formula & symmetry & system & method & remark & result & measured \\
\hline
LiH4GaO4 & P2/m & - & MACE-MPA-0 (machine-learned potential) & doubtful: it includes the strain energy of another functional's geometry & ΔE$_f$ -1.50 eV atom⁻¹ & - \\
La2FeGaO6 & R-3 & - & PBE & not the ground state & ρ 6.727 g/cm³; average distance from each atom to its closest neighbor 2.087 Å; lattice parameter a 5.625 Å; length of lattice vector c 13.50 Å; average nearest-neighbor distance at the 6-coordinate Ga site 2.005 Å & - \\
WMoS$_2$Te$_2$ & P-6m2 & uniaxially strained by +1% along [0001] & PET-OMAD-S+D3(BJ) (machine-learned potential) & - & lowest zone-center optical phonon frequency (negative if imaginary) 34.00 cm-1 & - \\
beta-Cr$_2$N & P-31m & (0001) plane strained biaxially by -0.75% & r²SCAN+rVV10 & - & near-Fermi-level density of states (DOS, window half-width ≈ 0.2 eV) 0.990 states/eV per atom & - \\
C & R-3 & - & LDA & - & theoretical VBM–CBM gap 3.61 eV & C (diamond): band gap 5.5 eV (indirect, CVD diamond, EELS) \\
KCuVN2 & P-4m2 & -1.5% biaxial strain in the (001) plane, other dimensions held & PBEsol & - & near-Fermi-level density of states (DOS, window half-width ≈ 0.2 eV) 0.421 states/eV per atom; E(ε) − E(0) 5.279 meV atom⁻¹; mean biaxial stress (tension positive) -3.936 GPa & - \\
SnPtS$_4$ & - & nanosheet & PBEsol & - & hole effective mass (harmonic mean over directions) 0.477 m_e & - \\
BiScO$_3$ & R3c & - & HSE06 & - & theoretical VBM–CBM gap 4.24 eV & - \\
Dy2Fe3Ni9As7 & P-6 & - & PBE & - & lattice parameter a 9.404 Å; length of lattice vector c 3.815 Å & - \\
KBBF (KBe$_2$BO$_3$F$_2$) & - & (0001) plane strained biaxially by -0.75% & PBE & - & theoretical min. direct gap 6.021 eV & unstrained KBe2BO3F2 (R32): optical gap 8.45 eV (UV absorption edge) \\
In2AlBN4 & Pm & - & r2SCAN & doubtful & hole effective mass (harmonic mean over directions) 0.936 m_e & - \\
MgMnS$_2$ & R3m & - & LDA & not the ground state & electron effective mass 2.33 m_e & - \\
ordered Hf$_{0.5}$Zr$_{0.5}$Se$_2$ & - & nanosheet & rSCAN & - & electron affinity 5.15 eV & - \\
Ge2SSe3 & P3m1 & - & PBE+D3(BJ) & - & ρ 5.316 g/cm³; average distance from each atom to its closest neighbor 2.526 Å; lattice parameter a 3.551 Å; length of lattice vector c 11.85 Å; average nearest-neighbor distance at the 6-coordinate Ge site 2.533 Å & - \\
TiO$_2$ & Fd-3m & +2.25% (001) biaxial strain, out-of-plane dimension fixed & GW (G0W0 from PBE) & - & theoretical min. direct gap 5.373 eV & unstrained TiO2 (anatase, I41/amd): smallest direct gap 3.5 eV \\
Mg2CdZnO4 & C2/m & -2% biaxial strain in the (100) plane & CHGNet 0.3.0 (machine-learned potential) & - & E(ε) − E(0) 5.453 meV atom⁻¹; mean biaxial stress (tension positive) -4.312 GPa & - \\